Computed values

With DFT (PBE), we obtain for rhombohedral YAlN₂ in R3m a volume of 14 Å³ per atom.
Calculations on Pb2LaPO6 in Fm-3m with RPBE yield a volume of 14 Å³ per atom.
Calculations on monoclinic Zr₃S₄Se₂ in C2/m with PBE+D3(BJ) yield a volume of 23 Å³ per atom.
With DFT (PBE), we obtain for Cd2Zn2SeTe3 in R3m a volume of 31 Å³ per atom.
With PET-OMat-S (machine-learned potential), we obtain for orthorhombic PtSn₄ in Ccce a volume of 25 Å³ per atom. In experiments on it, the volume is 23.39 Å³/atom (diffraction).
Calculations on rhombohedral Ga₂TeSe in R3m with PET-MAD-S 1.6+D3(BJ) (machine-learned potential) yield a volume of 27 Å³ per atom.
With DFT (PBE), we obtain for tetragonal LaCuSbO in P4/nmm a volume of 21 Å³ per atom.
With DFT (PBE), we obtain for tetragonal Zr₂GeSiO₈ in I4̄ a volume of 11 Å³ per atom.
Calculations on ScGa2AlO6 in R3 with MACE-MPA-0 (machine-learned potential) yield a volume of 10 Å³ per atom.
Calculations on cubic MgAl in Fd3̄m with MEAM (force field) yield a volume of 20 Å³ per atom.
With DFT (PBEsol), we obtain for tetragonal MgCdTe₂ in I4̄2d a volume of 34 Å³ per atom.
Calculations on hexagonal Hf₃Fe₃Pb₂Ge in P6̄ with SevenNet-0 (machine-learned potential) yield a volume of 18 Å³ per atom.
With PET-OMat-S (machine-learned potential), we obtain for cubic PbGe in F4̄3m a volume of 34 Å³ per atom.
With DFT (PBE), we obtain for monoclinic SnGe₃ in Cc a volume of 25 Å³ per atom.
With DFT (LDA), we obtain for orthorhombic BaSrTiSnO₆ in Pmm2 a volume of 13 Å³ per atom.
With DFT (PBE), we obtain for orthorhombic TiTa₂Si₆ in C222 a volume of 14 Å³ per atom.
Calculations on Ba2IrO4 in I4/mmm with DFT (LDA) yield a volume of 15 Å³ per atom.
Calculations on ω-zirconium with EAM (force field) yield a volume of 23 Å³ per atom. As measured, Zr (Im-3m) has a volume of 23.72 Å³/atom (diffraction).
Calculations on rutile VO2 in P42/mnm with PET-OMat-S (machine-learned potential) (remark: doubtful: it relaxed to a cell whose proportions differ from the given one's by over 8%) yield a volume of 10 Å³ per atom. Experiment gives it a volume of 9.77 Å³/atom (diffraction).
With AM05, we obtain for triclinic K₄TiO₄ in P1̄ a volume of 19 Å³ per atom.
Calculations on rhombohedral dibarium nitride (Ba₂N) in R3̄m with DFT (r2SCAN) yield a volume of 35 Å³ per atom. Measurements on it find a volume of 35.03 Å³/atom (293 K, diffraction).
With SevenNet-0 (machine-learned potential), we obtain for anti-CdI2-type dititanium oxide in P3̄m1 a volume of 12 Å³ per atom.
Calculations on monoclinic HfTiSn₂S₈ in C2/m with DFT (r2SCAN) yield a volume of 23 Å³ per atom.
Calculations on cubic silver (Ag) in Fm3̄m with r2SCAN+rVV10 yield a volume of 17 Å³ per atom. As measured, it has a volume of 16.87 Å³/atom (diffraction).
With r2SCAN+rVV10, we obtain for Sn2PtS3Se3 in Cm a volume of 23 Å³ per atom.
With PET-OMAD-S (machine-learned potential), we obtain for monoclinic SnSi₄C₂Ge₃ in Cm a volume of 17 Å³ per atom.
With PET-OMat-S+D3(BJ) (machine-learned potential), we obtain for tetragonal Cs₅Sr₂BiSb₂ in I4mm a volume of 49 Å³ per atom.
With PET-OMAD-S (machine-learned potential), we obtain for Zn3CdTe2Se2 in Cmm2 a volume of 27 Å³ per atom.
Calculations on monoclinic Cs₂H₄AsPO₈ in Pm with DFT (PBEsol) yield a volume of 15 Å³ per atom.
With DFT (LDA), we obtain for SnSiO4 in Cmmm a volume of 10 Å³ per atom.
Calculations on hexagonal tantalum phosphide (TaP) in P6̄m2 with DFT (PBE) yield a volume of 16 Å³ per atom.
Calculations on NaAgLi2H8N4 in C2 with DFT (PBEsol) yield a volume of 10 Å³ per atom.